{"compound": "barium disulfide (BaS₂)", "space_group": "C2/c, No. 15", "system": "(001) plane strained biaxially by +3%", "method": "GGA-PBEsol", "remark": "without LO-TO splitting", "highest zone-center phonon frequency [cm-1]": 457, "lab value": "BaS2 (C2/c): highest zone-centre phonon = 474 cm⁻¹ (nanostructure, Raman)"}
{"compound": "Cr₃MnSe₄", "space_group": "P2/m, No. 10", "method": "PET-OMat-S (machine-learned potential)", "remark": "not the ground state; without LO-TO splitting", "highest zone-center phonon frequency [cm-1]": 230}
{"compound": "GaAlN2", "space_group": "Pmn21", "system": "at 2 GPa", "method": "GGA-PBEsol", "remark": "without LO-TO splitting", "highest zone-center phonon frequency [cm-1]": 723}
{"compound": "WSSe", "space_group": "P-6m2", "system": "-2.4% biaxial strain in the (0001) plane, other dimensions held", "method": "GFN1-xTB (tight binding)", "remark": "without LO-TO splitting", "highest zone-center phonon frequency [cm-1]": 460, "lab value": "WSSe (P3m1): highest zone-centre phonon = 422 cm⁻¹ (film, 1 layer, 10 K, Raman)"}
{"compound": "Sr2H2ClBr", "space_group": "P4mm", "system": "at 16 GPa", "method": "PET-OMAD-S (machine-learned potential)", "remark": "without LO-TO splitting", "highest zone-center phonon frequency [cm-1]": 1158}
{"compound": "SrTi₂ZrO₆", "space_group": "P4/mmm, No. 123", "method": "MACE-MPA-0 (machine-learned potential)", "remark": "without LO-TO splitting", "highest zone-center phonon frequency [cm-1]": 765}
{"compound": "InGa₄AlP₆", "space_group": "R3, No. 146", "system": "(0001) plane strained biaxially by +1%", "method": "r2SCAN+D3(BJ)", "remark": "without LO-TO splitting", "highest zone-center phonon frequency [cm-1]": 438}
{"compound": "ordered VSi₀.₇₅Ge₀.₂₅", "space_group": "Pmmm, No. 47", "method": "PET-OMAD-S (machine-learned potential)", "remark": "without LO-TO splitting", "highest zone-center phonon frequency [cm-1]": 415}